Relaxed structures from a DFT study of Rh on Ge's site in GeO2 (P3121)

They can include metastable forms and reference structures, such as a clean host or a free molecule. Learned potentials proposed many of the starting structures, and made any amorphous part.

A periodic cell (Ge23O48Rh, charge +2, atomic moments summing to 0.9 μB), relaxed in r2SCAN with forces of up to 0.19 eV/Å left:
72
Lattice="-4.9875 -8.6387 0 -9.9751 0 0 0 0 -11.3487" pbc="T T T"
O -6.872 -0.438 -10.999
O -9.246 -4.679 -10.943
O -1.724 -0.31 -10.872
O -4.181 -4.785 -10.799
O -8.811 -7.292 -9.975
O -6.267 -2.984 -9.993
O -11.265 -2.918 -9.96
O -13.564 -7.346 -9.858
Ge -10.277 -4.309 -9.576
Ge -7.753 -8.614 -9.478
Ge -5.258 -4.353 -9.457
Rh -7.632 -0.214 -9.357
O -6.282 -5.697 -8.995
O -11.333 -5.622 -9.027
O -3.822 -1.31 -9.017
O -8.931 -1.323 -8.862
O -6.744 -8.284 -8.061
O -11.524 -8.249 -8.092
O -9.25 -4.025 -8.14
O -4.283 -3.939 -8.056
Ge -6.106 -6.722 -7.559
Ge -11.028 -6.524 -7.559
Ge -3.636 -2.365 -7.61
Ge -8.692 -2.561 -7.398
O -4.421 -6.952 -7.083
O -9.383 -6.874 -7.106
O -1.97 -2.608 -7.095
O -6.97 -2.544 -7.133
O -11.927 -6.008 -6.165
O -6.907 -5.968 -6.176
O -4.468 -1.654 -6.221
O -9.509 -1.698 -6.135
Ge -8.573 -6.197 -5.668
Ge -3.637 -6.235 -5.666
Ge -6.112 -1.924 -5.68
Ge -1.236 -1.9 -5.656
O -9.258 -4.617 -5.266
O -4.238 -4.654 -5.198
O -6.799 -0.366 -5.24
O -1.793 -0.302 -5.204
O -13.769 -7.273 -4.252
O -8.811 -7.237 -4.269
O -11.358 -2.979 -4.271
O -6.335 -3.016 -4.318
Ge -12.745 -8.63 -3.798
Ge -7.771 -8.575 -3.783
Ge -10.265 -4.288 -3.831
Ge -5.26 -4.316 -3.796
O -11.267 -5.656 -3.359
O -3.816 -1.299 -3.352
O -6.25 -5.682 -3.3
O -8.817 -1.307 -3.307
O -11.691 -8.289 -2.416
O -6.756 -8.275 -2.372
O -9.25 -3.954 -2.429
O -4.272 -3.925 -2.379
Ge -11.026 -6.718 -1.976
Ge -3.578 -2.362 -1.97
Ge -6.094 -6.721 -1.881
Ge -8.633 -2.388 -1.93
O -9.368 -6.969 -1.451
O -6.937 -2.651 -1.49
O -1.921 -2.608 -1.437
O -4.438 -7.063 -1.341
O -11.847 -6.06 -0.534
O -6.901 -5.985 -0.492
O -9.396 -1.72 -0.478
O -4.404 -1.675 -0.542
Ge -13.507 -6.294 -0.06
Ge -6.051 -2.044 -0.119
Ge -8.58 -6.253 -0.04
Ge -1.124 -1.879 -0.044

A periodic cell (Ge23O48Rh, charge +2, atomic moments summing to 0.9 μB), relaxed in r2SCAN with forces of up to 0.19 eV/Å left:
72
Lattice="-4.9875 -8.6387 0 -9.9751 0 0 0 0 -11.3487" pbc="T T T"
O -6.701 -0.439 -11.02
O -9.237 -4.704 -10.899
O -4.224 -4.806 -10.77
O -1.659 -0.33 -10.844
O -8.832 -7.359 -10.006
O -6.242 -2.956 -9.982
O -11.24 -2.943 -9.943
O -13.449 -7.33 -9.818
Ge -10.272 -4.343 -9.531
Rh -7.633 -0.303 -9.472
Ge -2.762 -0.012 -9.49
Ge -5.282 -4.36 -9.417
O -6.343 -5.677 -8.964
O -11.355 -5.642 -9.023
O -3.793 -1.372 -9.044
O -8.894 -1.363 -8.833
O -11.523 -8.364 -8.157
O -9.251 -4.056 -8.095
O -6.792 -8.289 -8.05
O -4.295 -3.957 -8.024
Ge -11.107 -6.633 -7.6
Ge -3.632 -2.381 -7.601
Ge -6.178 -6.723 -7.536
Ge -8.684 -2.595 -7.354
O -4.494 -6.956 -7.074
O -9.449 -6.91 -7.119
O -6.969 -2.634 -7.071
O -1.973 -2.626 -7.066
O -11.971 -6.102 -6.186
O -6.989 -5.978 -6.159
O -4.472 -1.638 -6.234
O -9.511 -1.693 -6.125
Ge -3.68 -6.263 -5.67
Ge -8.665 -6.209 -5.683
Ge -6.1 -1.938 -5.66
Ge -1.24 -1.888 -5.642
O -9.314 -4.618 -5.259
O -6.822 -0.387 -5.251
O -4.241 -4.669 -5.193
O -1.795 -0.283 -5.212
O -8.864 -7.25 -4.272
O -6.282 -2.993 -4.265
O -13.803 -7.299 -4.249
O -11.352 -2.941 -4.233
Ge -12.754 -8.637 -3.802
Ge -7.783 -8.557 -3.796
Ge -10.272 -4.265 -3.799
Ge -5.223 -4.315 -3.766
O -3.779 -1.318 -3.356
O -6.232 -5.66 -3.26
O -11.301 -5.612 -3.324
O -8.799 -1.321 -3.273
O -11.688 -8.282 -2.433
O -6.777 -8.264 -2.378
O -9.218 -3.957 -2.415
O -4.185 -3.946 -2.377
Ge -11.047 -6.709 -1.971
Ge -3.476 -2.382 -1.99
Ge -6.097 -6.727 -1.865
Ge -8.58 -2.404 -1.904
O -9.385 -6.951 -1.46
O -6.88 -2.688 -1.486
O -1.819 -2.6 -1.443
O -4.45 -7.092 -1.308
O -11.872 -6.071 -0.52
O -6.906 -6.01 -0.468
O -4.305 -1.724 -0.546
O -9.314 -1.735 -0.424
Ge -5.953 -2.084 -0.142
Ge -13.53 -6.305 -0.03
Ge -8.591 -6.273 -0.035
Ge -11.032 -1.9 -0.013

A periodic cell (Ge23O48Rh, charge +4, atomic moments summing to 0.9 μB), relaxed in r2SCAN with forces of up to 0.57 eV/Å left:
72
Lattice="-4.9875 -8.6387 0 -9.9751 0 0 0 0 -11.3487" pbc="T T T"
Ge -8.673 -6.247 -11.293
Ge -11.021 -1.915 -11.308
O -4.624 -4.293 -11.074
O -1.715 -0.336 -10.901
O -9.253 -4.652 -10.842
O -12.724 -8.354 -10.662
O -13.776 -7.43 -10.469
O -8.804 -7.307 -9.886
O -11.172 -2.875 -9.828
O -6.333 -2.905 -9.801
Ge -2.772 -0.028 -9.511
Ge -10.197 -4.272 -9.407
Ge -5.329 -4.295 -9.3
O -3.736 -1.442 -9.095
O -6.094 -5.833 -9.045
O -11.262 -5.603 -8.937
Rh -13.341 -8.226 -8.84
O -9.258 -0.947 -8.447
O -6.77 -8.353 -8.054
O -11.648 -8.203 -8.088
O -9.029 -4.111 -8.076
O -4.136 -4.025 -8.069
Ge -6.077 -6.829 -7.574
Ge -3.532 -2.406 -7.637
Ge -10.975 -6.626 -7.538
O -4.315 -7.089 -7.173
O -9.322 -6.96 -7.065
O -1.886 -2.67 -7.078
O -6.895 -2.902 -6.757
Ge -8.603 -3.232 -6.651
O -4.374 -1.663 -6.274
O -11.851 -5.988 -6.152
O -6.813 -6.007 -6.197
O -9.429 -1.831 -6.025
Ge -13.487 -6.371 -5.664
Ge -8.482 -6.28 -5.688
Ge -1.19 -1.911 -5.655
Ge -5.949 -1.945 -5.572
O -9.084 -4.571 -5.307
O -4.217 -4.824 -5.195
O -1.706 -0.283 -5.247
O -6.651 -0.397 -5.134
O -13.782 -7.461 -4.329
O -11.339 -3.002 -4.265
O -8.712 -7.2 -4.223
O -6.001 -2.91 -4.089
Ge -7.693 -8.588 -3.832
Ge -5.215 -4.434 -3.81
Ge -10.243 -4.289 -3.816
Ge -7.7 -0.086 -3.734
O -11.172 -5.739 -3.493
O -3.698 -1.362 -3.448
O -6.388 -5.619 -3.299
O -8.63 -1.501 -3.268
O -6.756 -8.314 -2.365
O -9.255 -4.045 -2.4
O -11.83 -8.206 -2.283
O -4.089 -4.004 -2.331
Ge -11.098 -6.644 -1.962
Ge -3.498 -2.244 -1.965
Ge -6.255 -6.701 -1.888
Ge -8.551 -2.524 -1.835
O -4.517 -6.701 -1.523
O -6.915 -3.026 -1.383
O -9.513 -6.972 -1.316
O -1.945 -2.682 -1.299
Ge -3.711 -5.267 -0.968
O -12.005 -5.636 -0.756
O -4.559 -1.625 -0.684
O -7.006 -6.014 -0.469
O -9.346 -1.761 -0.464
Ge -5.782 -2.741 -0.118

A periodic cell (Ge53O108Rh, charge +4, atomic moments summing to 0.9 μB), relaxed in r2SCAN with forces of up to 0.16 eV/Å left:
162
Lattice="7.4813 -4.3193 -11.3487 0 8.6387 -11.3487 7.4813 4.3193 11.3487" pbc="T T T"
O 8.125 3.4 -19.799
O 8.015 2.392 -17.368
Ge 6.284 2.403 -16.962
O 5.774 3.998 -16.486
O 8.629 5.581 -15.753
O 3.734 5.714 -15.636
O 6.192 1.349 -15.523
Ge 9.73 4.321 -15.184
Ge 7.203 -0.001 -15.141
Ge 4.698 4.352 -15.114
O 6.198 7.301 -14.761
O 8.673 2.968 -14.696
O 11.183 7.219 -14.652
O 8.279 0.379 -13.673
O 10.693 4.648 -13.748
O 5.692 4.731 -13.68
Ge 6.488 6.301 -13.355
Ge 8.795 2.145 -13.165
Ge 11.379 6.196 -13.221
O 5.458 1.73 -12.772
O 3.079 5.656 -12.817
O 8.14 6.043 -12.84
O 10.365 1.664 -12.598
Ge 8.753 -0.924 -12.287
O 7.823 2.92 -11.924
O 5.547 6.829 -11.931
O 10.581 6.941 -11.834
Ge 4.281 5.68 -11.573
Ge 6.175 2.553 -11.41
Ge 8.894 6.739 -11.383
Ge 11.355 2.4 -11.305
O 8.147 0.066 -11.005
O 10.728 3.985 -10.888
O 5.305 4.095 -10.911
O 13.294 8.239 -10.863
O 8.208 8.29 -10.923
O 8.655 5.67 -9.996
O 11.157 1.341 -9.91
O 6.104 1.598 -9.926
O 3.649 5.718 -9.92
O 13.758 5.683 -9.825
Ge 7.173 0.235 -9.529
Ge 9.721 4.368 -9.483
Ge 7.248 8.632 -9.473
Ge 12.216 8.639 -9.519
Ge 4.549 4.365 -9.198
O 6.289 -1.246 -9.139
O 8.698 3.014 -9.019
O 6.233 7.264 -9.012
O 11.208 7.311 -8.975
O 3.593 2.958 -8.882
Rh 1.551 9.095 -8.803
O 8.233 0.432 -8.148
O 10.733 4.695 -8.075
O 8.267 8.957 -8.062
O 13.229 9.117 -8.135
O 5.798 4.662 -8.031
O 3.222 9.098 -8.004
Ge 6.312 -2.249 -7.684
Ge 8.907 1.978 -7.607
Ge 6.437 6.265 -7.582
Ge 11.356 6.255 -7.57
Ge 3.86 1.833 -7.534
O 8.076 -2.618 -7.249
O 5.546 1.672 -7.092
O 10.557 1.675 -7.088
O 8.086 5.993 -7.069
O 13.021 5.992 -7.019
O 3.022 5.683 -6.812
Ge 1.333 5.281 -6.624
O 5.567 -1.589 -6.244
O 3.005 2.587 -6.17
O 8.061 2.645 -6.209
O 13.043 2.601 -6.15
O 5.525 6.971 -6.243
O 10.566 6.956 -6.157
O 10.561 -1.637 -6.136
Ge 3.892 -1.88 -5.699
Ge 8.885 -1.934 -5.733
Ge 1.383 2.181 -5.669
Ge 6.392 2.417 -5.723
Ge 11.359 2.359 -5.669
Ge 8.894 6.705 -5.665
Ge 3.943 6.639 -5.592
O 8.163 -0.396 -5.331
O 10.735 3.928 -5.188
O 0.853 3.967 -5.236
O 5.732 3.981 -5.248
O 3.212 8.204 -5.247
O 8.238 8.262 -5.18
O 3.253 -0.331 -5.127
O 11.178 1.28 -4.28
O 6.193 1.369 -4.314
O 8.683 5.645 -4.27
O 1.175 1.281 -4.193
O 6.187 9.916 -4.24
O 3.757 5.665 -4.135
Ge 7.225 0.021 -3.884
Ge 12.193 -0.079 -3.818
Ge 4.784 4.268 -3.788
Ge 9.681 4.274 -3.814
Ge 7.21 8.558 -3.774
Ge 2.245 -0.071 -3.691
O 3.726 2.907 -3.418
O 13.679 2.964 -3.421
O 8.631 2.948 -3.345
O 6.178 7.197 -3.341
O 11.148 7.322 -3.324
O 8.752 11.51 -3.211
O 8.224 0.324 -2.466
O 13.222 0.317 -2.418
O 10.697 4.643 -2.408
O 5.748 4.583 -2.35
O 8.173 8.884 -2.333
O 3.138 0.398 -2.247
Ge 13.727 1.918 -1.969
Ge 8.818 1.9 -1.935
Ge 3.858 1.971 -1.924
Ge 6.36 6.183 -1.903
Ge 11.248 6.231 -1.934
Ge 8.875 10.409 -1.828
O 0.48 1.953 -1.517
O 10.492 1.669 -1.444
O 8.019 5.951 -1.378
O 5.456 1.643 -1.312
O 5.556 10.238 -1.347
O 2.949 2.981 -0.745
O 12.943 2.687 -0.604
O 8.009 2.598 -0.531
O 5.509 6.92 -0.541
O 10.48 6.94 -0.51
O 8.095 11.138 -0.429
Ge 11.286 2.398 -0.053
Ge 6.359 2.375 0.023
Ge 8.816 6.664 0.02
Ge 6.398 10.956 0.028
O 5.704 3.944 0.479
O 10.684 3.961 0.48
O 8.215 8.242 0.524
O 2.177 0.302 0.703
O 1.149 1.217 0.902
O 11.181 1.333 1.35
O 6.192 1.331 1.437
O 8.658 5.641 1.451
Ge 4.702 4.305 1.878
Ge 9.673 4.275 1.893
Ge 7.213 8.574 1.931
O 8.647 2.94 2.381
O 3.667 2.959 2.387
O 6.136 7.264 2.392
O 5.698 4.617 3.304
O 10.711 4.606 3.302
O 8.325 8.763 3.307
Ge 8.885 1.888 3.783
Ge 3.978 2.022 3.846
Ge 6.314 6.186 3.782
O 5.616 1.653 4.298
O 10.579 1.722 4.251
O 7.99 5.92 4.295
O 8.106 2.582 5.216
Ge 6.443 2.333 5.721
O 5.759 3.896 6.154

A periodic cell (Ge23O48Rh, charge +1), relaxed in r2SCAN with forces of up to 0.16 eV/Å left:
72
Lattice="-4.9875 -8.6387 0 -9.9751 0 0 0 0 -11.3487" pbc="T T T"
Ge -13.437 -6.276 -11.316
Ge -11.06 -1.935 -11.313
O -6.925 -0.37 -10.963
O -9.193 -4.674 -10.868
O -4.168 -4.717 -10.862
O -1.668 -0.354 -10.804
O -8.779 -7.313 -9.978
O -6.236 -2.952 -9.955
O -11.242 -2.997 -9.908
O -13.486 -7.176 -9.779
Ge -10.234 -4.37 -9.48
Ge -5.237 -4.339 -9.513
Ge -2.762 -0.004 -9.46
Rh -7.953 -0.307 -9.353
O -11.311 -5.681 -9.037
O -6.272 -5.684 -9.036
O -3.796 -1.359 -9.027
O -9.085 -1.425 -8.835
O -11.58 -8.418 -8.164
O -9.179 -4.196 -8.062
O -4.301 -3.976 -8.053
O -6.803 -8.258 -8.014
Ge -11.202 -6.758 -7.647
Ge -6.136 -6.685 -7.592
Ge -3.689 -2.395 -7.606
O -9.54 -7.002 -7.064
O -4.506 -6.969 -7.005
O -2.035 -2.608 -7.033
O -7.061 -2.814 -6.84
Ge -8.754 -3.198 -6.723
O -7.03 -5.907 -6.264
O -11.977 -6.004 -6.247
O -4.522 -1.648 -6.237
O -9.563 -1.795 -6.073
Ge -8.662 -6.271 -5.75
Ge -3.654 -6.194 -5.666
Ge -6.132 -1.917 -5.609
Ge -1.307 -1.839 -5.634
O -9.215 -4.526 -5.344
O -4.271 -4.615 -5.195
O -6.814 -0.343 -5.228
O -1.832 -0.237 -5.171
O -13.747 -7.206 -4.22
O -8.789 -7.138 -4.231
O -11.393 -2.943 -4.245
O -6.257 -2.91 -4.155
Ge -12.719 -8.56 -3.771
Ge -10.247 -4.183 -3.795
Ge -7.764 -8.491 -3.711
Ge -5.205 -4.261 -3.731
O -11.134 -5.635 -3.412
O -3.78 -1.229 -3.28
O -6.194 -5.629 -3.243
O -8.769 -1.244 -3.245
O -9.141 -3.88 -2.477
O -11.618 -8.218 -2.436
O -4.155 -3.888 -2.368
O -6.702 -8.206 -2.345
Ge -10.985 -6.649 -1.956
Ge -8.534 -2.327 -1.87
Ge -3.571 -2.302 -1.884
Ge -6 -6.67 -1.827
O -9.32 -6.9 -1.447
O -6.867 -2.611 -1.406
O -1.9 -2.57 -1.393
O -4.352 -7.016 -1.312
O -11.826 -5.917 -0.589
O -4.397 -1.595 -0.486
O -6.852 -5.967 -0.45
O -9.372 -1.738 -0.431
Ge -8.533 -6.235 -0.006
Ge -6.065 -1.884 -0.005

A periodic cell (Ge53O108Rh, charge +1), relaxed in r2SCAN:
162
Lattice="7.4813 -4.3193 -11.3487 0 8.6387 -11.3487 7.4813 4.3193 11.3487" pbc="T T T"
O 7.877 2.467 -17.415
Ge 6.156 2.413 -16.983
O 5.644 4.012 -16.517
O 3.61 5.735 -15.619
O 8.639 5.689 -15.608
Ge 7.187 0.064 -15.13
Ge 4.64 4.409 -15.102
Ge 9.683 4.358 -15.139
O 6.157 7.346 -14.668
O 8.658 3.013 -14.642
O 11.161 7.332 -14.647
O 8.297 0.388 -13.823
O 10.727 4.7 -13.76
O 5.687 4.747 -13.729
Ge 6.349 6.31 -13.253
Ge 11.348 6.268 -13.251
Ge 8.884 1.959 -13.245
O 5.538 1.709 -12.787
O 3.037 6.026 -12.779
O 8.014 6.03 -12.764
O 5.52 7.02 -11.858
O 8.029 2.598 -11.844
O 10.52 6.946 -11.847
Ge 6.349 2.376 -11.362
Ge 8.846 6.711 -11.36
Ge 3.848 6.759 -11.383
Ge 13.828 6.679 -11.319
O 3.024 8.285 -10.969
O 8.24 -0.421 -10.88
O 10.697 3.945 -10.87
O 5.725 3.954 -10.889
O 8.218 8.28 -10.876
O 13.236 8.258 -10.819
O 6.164 1.287 -9.986
O 11.146 1.312 -9.958
O 8.633 5.64 -9.971
O 3.676 5.714 -9.964
O 13.655 5.628 -9.9
O 8.879 -2.878 -9.789
Ge 7.214 -0.041 -9.494
Ge 4.692 4.343 -9.511
Ge 9.657 4.294 -9.488
Ge 7.191 8.634 -9.484
Ge 12.166 8.632 -9.461
Rh 2.018 8.342 -9.348
O 6.176 -1.382 -9.013
O 3.662 2.992 -9.046
O 8.622 2.957 -9.003
O 6.154 7.292 -9.018
O 11.11 7.298 -9.005
O 0.894 7.214 -8.836
O 3.382 8.861 -8.156
O 8.183 0.343 -8.066
O 5.662 4.688 -8.076
O 10.644 4.669 -8.07
O 8.185 8.996 -8.068
O 13.13 8.998 -8.027
Ge 6.301 -2.39 -7.567
Ge 3.851 1.948 -7.638
Ge 8.817 1.914 -7.589
Ge 11.245 6.247 -7.593
Ge 6.31 6.253 -7.603
O 5.497 1.724 -7.085
O 10.489 1.691 -7.083
O 7.968 6.018 -7.075
O 12.908 6 -7.053
O 7.954 -2.68 -7.04
O 2.901 5.783 -6.843
Ge 1.213 5.383 -6.697
O 2.964 2.699 -6.285
O 10.468 -1.742 -6.228
O 5.474 -1.642 -6.194
O 8.006 2.637 -6.196
O 12.973 2.647 -6.188
O 5.446 6.975 -6.24
O 10.454 6.965 -6.188
Ge 3.801 -1.876 -5.701
Ge 8.805 -1.925 -5.691
Ge 1.35 2.315 -5.739
Ge 6.334 2.427 -5.697
Ge 11.295 2.408 -5.686
Ge 8.785 6.731 -5.68
Ge 3.836 6.699 -5.624
O 0.767 4.047 -5.322
O 3.146 -0.308 -5.219
O 8.199 -0.342 -5.221
O 5.717 4.006 -5.211
O 10.675 3.982 -5.207
O 3.145 8.264 -5.231
O 8.155 8.302 -5.207
O 6.154 1.367 -4.296
O 11.149 1.37 -4.264
O 13.523 5.609 -4.262
O 8.619 5.675 -4.275
O 6.128 10.016 -4.275
O 1.192 1.429 -4.239
O 3.708 5.702 -4.173
Ge 2.204 0.04 -3.765
Ge 7.202 0.037 -3.811
Ge 12.191 0.031 -3.794
Ge 4.758 4.347 -3.765
Ge 9.672 4.348 -3.798
Ge 7.171 8.685 -3.79
O 13.788 2.941 -3.351
O 3.728 2.98 -3.355
O 8.646 3.007 -3.309
O 6.148 7.337 -3.297
O 11.129 7.351 -3.299
O 8.618 11.697 -3.262
O 3.255 0.384 -2.398
O 8.221 0.381 -2.411
O 13.234 0.376 -2.41
O 5.771 4.696 -2.369
O 10.708 4.71 -2.413
O 8.201 9.042 -2.401
Ge 8.858 1.944 -1.913
Ge 13.904 1.914 -1.893
Ge 3.909 1.952 -1.931
Ge 6.37 6.284 -1.895
Ge 11.338 6.272 -1.912
Ge 8.834 10.6 -1.887
O 5.575 1.695 -1.432
O 10.536 1.704 -1.438
O 3.065 6.017 -1.405
O 8.047 6.052 -1.422
O 5.53 10.329 -1.383
O 0.582 1.613 -1.339
O 3.08 2.685 -0.559
O 8.052 2.632 -0.498
O 13.032 2.651 -0.547
O 5.548 6.964 -0.485
O 10.536 6.959 -0.496
O 8.028 11.226 -0.443
Ge 1.459 2.337 0.025
Ge 6.377 2.391 -0.018
Ge 11.362 2.392 -0.038
Ge 3.878 6.704 0.007
Ge 8.866 6.71 -0.004
O 5.729 3.952 0.474
O 10.724 3.954 0.47
O 8.216 8.268 0.507
O 6.155 1.329 1.375
O 11.16 1.333 1.361
O 8.663 5.645 1.387
Ge 4.686 4.277 1.86
Ge 9.694 4.299 1.861
Ge 7.165 8.568 1.884
O 3.642 2.947 2.328
O 8.639 2.981 2.352
O 6.096 7.251 2.351
O 5.663 4.632 3.293
O 10.684 4.693 3.277
O 8.221 8.733 3.305
Ge 3.804 1.875 3.719
Ge 8.798 1.933 3.767
Ge 6.265 6.206 3.769
O 5.477 1.68 4.25
O 10.473 1.715 4.262
O 7.934 5.933 4.288
O 7.968 2.636 5.156
Ge 6.291 2.401 5.639
O 5.683 3.982 6.126

A periodic cell (Ge23O48Rh, charge +3), relaxed in r2SCAN with forces of up to 0.13 eV/Å left:
72
Lattice="-4.9875 -8.6387 0 -9.9751 0 0 0 0 -11.3487" pbc="T T T"
Ge -8.563 -6.245 -11.338
Ge -11.045 -1.896 -11.338
O -9.214 -4.671 -10.876
O -6.8 -0.349 -10.911
O -4.188 -4.69 -10.805
O -1.668 -0.322 -10.818
O -8.798 -7.315 -9.948
O -13.477 -7.179 -9.873
O -11.161 -2.893 -9.87
O -6.278 -2.938 -9.927
Ge -10.221 -4.32 -9.484
Ge -2.761 -0.006 -9.456
Ge -5.28 -4.336 -9.448
Rh -7.782 -0.16 -9.384
O -9.086 -1.153 -9.081
O -11.315 -5.653 -9.034
O -6.27 -5.724 -9.036
O -3.82 -1.343 -9.015
O -9.183 -4.188 -8.052
O -11.694 -8.285 -8.048
O -6.758 -8.291 -8.025
O -4.328 -3.961 -8.021
Ge -6.113 -6.716 -7.577
Ge -11.103 -6.573 -7.562
Ge -3.69 -2.382 -7.589
O -4.448 -6.943 -7.052
O -9.485 -6.993 -7.043
O -2.039 -2.637 -7.042
O -7.05 -2.807 -6.841
Ge -8.725 -3.256 -6.665
O -11.962 -5.96 -6.179
O -6.98 -5.926 -6.242
O -9.556 -1.809 -6.153
O -4.53 -1.613 -6.239
Ge -8.593 -6.302 -5.687
Ge -3.666 -6.194 -5.651
Ge -1.287 -1.859 -5.661
Ge -6.117 -1.932 -5.581
O -9.187 -4.565 -5.319
O -4.275 -4.618 -5.172
O -6.797 -0.349 -5.221
O -1.827 -0.262 -5.188
O -11.368 -2.95 -4.259
O -13.763 -7.226 -4.228
O -8.788 -7.192 -4.201
O -6.266 -2.934 -4.137
Ge -12.735 -8.581 -3.785
Ge -10.258 -4.208 -3.787
Ge -7.764 -8.567 -3.724
Ge -5.226 -4.295 -3.713
O -11.151 -5.661 -3.42
O -6.24 -5.659 -3.266
O -8.779 -1.288 -3.304
O -3.788 -1.303 -3.3
O -9.16 -3.916 -2.46
O -11.688 -8.237 -2.397
O -6.736 -8.268 -2.331
O -4.196 -3.941 -2.316
Ge -10.99 -6.679 -1.976
Ge -6.09 -6.704 -1.852
Ge -3.558 -2.353 -1.9
Ge -8.569 -2.343 -1.912
O -9.351 -6.942 -1.413
O -6.892 -2.607 -1.427
O -1.897 -2.614 -1.372
O -4.424 -7.028 -1.333
O -11.844 -5.926 -0.602
O -6.886 -5.974 -0.457
O -9.359 -1.696 -0.472
O -4.384 -1.639 -0.483
Ge -13.498 -6.171 -0.112
Ge -6.033 -1.994 -0.044

A periodic cell (Ge23O48Rh, charge +4, net moment 1 μB), relaxed in HSE06 with forces of up to 0.13 eV/Å left:
72
Lattice="-4.9875 -8.6387 0 -9.9751 0 0 0 0 -11.3487" pbc="T T T"
Ge -8.576 -6.338 -11.347
Ge -11.114 -2.129 -11.244
O -6.254 -0.036 -10.864
O -9.238 -4.815 -10.814
O -4.173 -4.553 -10.839
O -1.682 -0.568 -10.736
O -8.661 -7.357 -9.95
O -6.291 -2.848 -9.974
O -11.278 -3.216 -9.869
O -14.134 -7.922 -9.847
O -8.796 -0.46 -9.719
Rh -12.178 -7.87 -9.591
Ge -10.273 -4.555 -9.477
Ge -5.285 -4.22 -9.523
Ge -2.684 -0.036 -9.411
O -6.24 -5.598 -9.068
O -11.178 -6.114 -9.026
O -3.811 -1.241 -8.895
O -6.614 -8.196 -8.103
O -4.32 -3.888 -8.126
O -11.812 -8.235 -7.889
O -9.465 -4.405 -7.927
Ge -6.054 -6.616 -7.659
Ge -3.742 -2.356 -7.563
Ge -10.971 -6.709 -7.314
O -4.383 -6.762 -7.166
O -2.129 -2.636 -7.002
O -9.386 -7.105 -6.844
O -7.102 -3.003 -6.772
Ge -8.768 -3.41 -6.685
O -6.895 -5.96 -6.261
O -4.66 -1.679 -6.252
O -11.922 -5.868 -6.183
O -9.578 -1.97 -6.22
Ge -3.616 -6.184 -5.709
Ge -1.265 -1.968 -5.674
Ge -8.428 -6.354 -5.594
Ge -6.205 -2.03 -5.589
O -9.074 -4.648 -5.275
O -6.917 -0.496 -5.202
O -1.759 -0.386 -5.173
O -4.199 -4.652 -5.112
O -13.743 -7.252 -4.352
O -11.28 -3.038 -4.282
O -8.601 -7.255 -4.145
O -6.152 -2.943 -4.086
Ge -12.796 -8.603 -3.795
Ge -5.248 -4.372 -3.774
Ge -10.15 -4.231 -3.783
Ge -2.682 -0.044 -3.743
O -10.977 -5.701 -3.47
O -6.294 -5.655 -3.308
O -3.684 -1.408 -3.31
O -8.879 -1.191 -3.181
O -11.757 -8.169 -2.459
O -9.078 -3.863 -2.486
O -6.702 -8.326 -2.343
O -4.172 -4.024 -2.256
Ge -11.034 -6.664 -2.017
Ge -6.177 -6.733 -1.929
Ge -8.62 -2.295 -1.863
Ge -3.552 -2.319 -1.859
O -4.499 -6.759 -1.438
O -6.949 -2.332 -1.371
O -9.501 -7.008 -1.31
O -1.989 -2.775 -1.285
Ge -3.697 -5.317 -0.943
O -12.008 -5.774 -0.823
O -6.977 -6.021 -0.571
O -4.406 -1.663 -0.511
O -9.468 -1.893 -0.399
Ge -6.048 -1.833 -0.001

A periodic cell (Ge23O48Rh, charge +3, net moment 2 μB), relaxed in HSE06 with forces of up to 0.21 eV/Å left:
72
Lattice="-4.9875 -8.6387 0 -9.9751 0 0 0 0 -11.3487" pbc="T T T"
Ge -8.577 -6.271 -11.329
Ge -11.056 -1.928 -11.309
O -6.727 -0.431 -10.85
O -9.223 -4.733 -10.83
O -4.186 -4.642 -10.787
O -1.682 -0.388 -10.788
O -8.764 -7.35 -9.973
O -13.614 -7.228 -10.042
O -6.258 -2.991 -9.958
O -11.125 -2.941 -9.881
Ge -10.201 -4.337 -9.462
Rh -7.777 -0.023 -9.488
Ge -2.749 -0.017 -9.455
Ge -5.256 -4.328 -9.42
O -6.216 -5.703 -9.016
O -11.292 -5.636 -8.985
O -3.791 -1.326 -8.979
O -8.862 -1.161 -8.965
O -11.717 -8.233 -8.12
O -6.766 -8.25 -8.057
O -9.18 -4.148 -8.046
O -4.314 -3.914 -8.035
Ge -6.129 -6.709 -7.59
Ge -3.701 -2.355 -7.574
Ge -11.121 -6.558 -7.54
O -9.534 -6.961 -7.007
O -4.491 -6.918 -7.046
O -2.084 -2.615 -7.005
O -7.074 -2.843 -6.77
Ge -8.729 -3.274 -6.652
O -7.016 -5.955 -6.28
O -4.579 -1.638 -6.253
O -12.012 -5.999 -6.196
O -9.582 -1.869 -6.151
Ge -8.594 -6.312 -5.698
Ge -3.688 -6.226 -5.655
Ge -6.126 -1.956 -5.564
Ge -1.285 -1.899 -5.648
O -9.177 -4.587 -5.316
O -6.805 -0.404 -5.183
O -1.802 -0.325 -5.163
O -4.27 -4.676 -5.143
O -13.746 -7.268 -4.271
O -11.336 -2.985 -4.274
O -8.735 -7.214 -4.242
O -6.195 -2.936 -4.133
Ge -12.728 -8.587 -3.784
Ge -10.23 -4.205 -3.792
Ge -7.73 -8.569 -3.743
Ge -5.189 -4.288 -3.713
O -11.091 -5.644 -3.403
O -3.731 -1.276 -3.269
O -6.219 -5.602 -3.241
O -8.761 -1.249 -3.246
O -9.171 -3.863 -2.477
O -11.708 -8.181 -2.421
O -6.73 -8.207 -2.374
O -4.166 -3.904 -2.341
Ge -10.994 -6.664 -1.986
Ge -6.133 -6.663 -1.871
Ge -8.601 -2.321 -1.895
Ge -3.538 -2.336 -1.903
O -9.401 -6.922 -1.379
O -6.951 -2.602 -1.402
O -4.473 -6.925 -1.345
O -1.921 -2.599 -1.329
O -11.88 -5.936 -0.633
O -6.937 -5.995 -0.485
O -9.394 -1.712 -0.464
O -4.427 -1.68 -0.526
Ge -3.558 -6.024 -0.219
Ge -6.021 -2.096 -0.064
